tetragonal Ga2 Ti1 in I41/amd, no. 141; r²SCAN; volume per atom 15.4 Å³/atom
triclinic F6 Pb1 Ru1 in P-1, no. 2; r²SCAN; theoretical band gap 0.49 eV
(101)-oriented tetragonal B1 Ce2 Pt2 Rh4 surface in P4/mmm, no. 123; r²SCAN; E_vac − EF 3.64 eV
triclinic Li3 O4 W1 in P-1, no. 2; r²SCAN; net magnetization 0.00 μ_B/atom
orthorhombic O1 Zn1 Zr3 in Cmcm, no. 63; r²SCAN; bulk modulus 143 GPa
MnGa3 in P42/mnm; r²SCAN; net magnetization 0.00 μ_B/atom
monoclinic Hf1 O4 Ti1 in P2/c, no. 13; r2SCAN+U; volume per atom 11.1 Å³/atom
trigonal Na4 O12 Ti5 in P-3, no. 147; r²SCAN; volume per atom 11.1 Å³/atom [experimental value: Na4 O12 Ti5 (P3): volume = 11.15 Å³/atom (295 K, diffraction)]